First-principles data

In experiments on unstrained CoSi (B20 cubic, P213), the highest zone-centre phonon is 423.4 cm⁻¹ (single crystal, 40 K, inelastic neutron scattering). Calculations on CoSi [Pnma] (ε_biax = -1.2% in the (001) plane) with DFT-PBEsol (remark: without LO-TO splitting) yield a highest zone-center phonon frequency of 484 cm⁻¹.

Calculations on stannite Cu₂CdGeTe₄ (under 0.5 GPa) with DFT-PBEsol (remark: without LO-TO splitting) yield a highest zone-center phonon frequency of 223 cm⁻¹.

With DFT-PBEsol, we obtain for HfMg₅ [Cmmm] (remark: without LO-TO splitting) a highest zone-center phonon frequency of 259 cm⁻¹.

Calculations on L12 ZrPt3 [Pm-3m] (+1.5% biaxial strain in the (001) plane) with DFT (LDA) (remark: without LO-TO splitting) yield a highest zone-center phonon frequency of 186 cm⁻¹.